Computed values

Task: estimate the SevenNet-l3i5 (machine-learned potential) result for AlCu2Ni2 [I4/mmm] (remark: doubtful: it relaxed to a cell whose proportions differ from the given one's by over 8%).
Answer: formation energy -0.26 eV per atom

Task: estimate the DFT (PBE) result for TiNbC2 [Imma] (remark: doubtful: it includes the strain energy of another functional's geometry).
Answer: formation energy -0.79 eV per atom

Q: What does PET-MAD-S 1.6 (machine-learned potential) give for In2B2P3As [Pmm2]?
A: The formation energy is -0.01 eV per atom.

Q: What does DFT-LDA give for Zn3SSeTe [P3m1]?
A: The formation energy is -0.51 eV per atom.

Task: estimate the r²SCAN+rVV10 result for Ti4SiGe3 [Cm].
Answer: formation energy -0.50 eV per atom

Q: What does DFT-LDA give for oP10-chromium tetraboride?
A: The formation energy is -0.35 eV per atom.

Q: What does DFT (r2SCAN) give for AlSb [F-43m]?
A: The formation energy is -0.27 eV per atom.
When AlSb (F-43m) is measured, the formation enthalpy is -12.034 kcal/mol (298 K).

Q: What does PBE+U give for NiFe2K3F9 [P4/mmm]?
A: The formation energy is -2.76 eV per atom.

Task: estimate the PET-OMAD-S (machine-learned potential) result for SbGa2PAs2 [Cm].
Answer: formation energy -0.04 eV per atom

Task: estimate the MACE-MPA-0+D3(BJ) (machine-learned potential) result for TiHfMgSrO6 [F-43m].
Answer: formation energy -3.12 eV per atom

Task: estimate the DFT-LDA result for Bi4PO4I [C2/m] (remark: doubtful: it includes the strain energy of another functional's geometry).
Answer: formation energy -1.12 eV per atom

Q: What does DFT (r2SCAN) give for GeSiC2 [R3m] (remark: doubtful: it includes the strain energy of another functional's geometry)?
A: The formation energy is -0.01 eV per atom.

Q: What does TPSS give for Mg2SSe [P3m1]?
A: The formation energy is -1.42 eV per atom.

Task: estimate the PET-MAD-S 1.6 (machine-learned potential) result for Zn4S3Se [Imm2] (remark: doubtful: it includes the strain energy of another functional's geometry).
Answer: formation energy -0.60 eV per atom

Q: What does MACE-MPA-0 (machine-learned potential) give for Mn4SeTe3 [P4mm] (remark: doubtful: it includes the strain energy of another functional's geometry)?
A: The formation energy is -0.16 eV per atom.

Q: What does LAK give for Al3Ni2Co [P2/m] (remark: doubtful: it includes the strain energy of another functional's geometry)?
A: The formation energy is -0.52 eV per atom.

Task: estimate the DFT (PBE) result for VZr2HfN2 [Amm2] (remark: doubtful: it includes the strain energy of another functional's geometry).
Answer: formation energy -1.12 eV per atom

Q: What does optB88-vdW give for Pb2MnTiSi2 [C2/m] (remark: doubtful: it includes the strain energy of another functional's geometry)?
A: The formation energy is 0.29 eV per atom.

Task: estimate the PET-OMat-S (machine-learned potential) result for B2 AuTi.
Answer: formation energy -0.35 eV per atom

Task: estimate the r²SCAN+rVV10 result for TaMo2Si6 [C222] (remark: doubtful: it includes the strain energy of another functional's geometry).
Answer: formation energy -0.44 eV per atom

Q: What does DFT (PBE) give for Ga3AsSb2 [P3m1]?
A: The formation energy is -0.20 eV per atom.

Task: estimate the DFT (r2SCAN) result for Sn3HfS8 [R-3m].
Answer: formation energy -0.80 eV per atom

Task: estimate the DFT (PBEsol) result for α-tungstic oxide [P4/ncc] (remark: doubtful: it includes the strain energy of another functional's geometry).
Answer: formation energy -2.20 eV per atom
Experiment gives WO3 (P21/c) a formation enthalpy of -201.45 kcal/mol (298 K, yellow form).

Task: estimate the rev-vdW-DF2 result for indium(III) antimonide [P4/nmm].
Answer: formation energy 0.12 eV per atom
Experimentally, InSb (F-43m) has a formation enthalpy of -30.5 kJ/mol.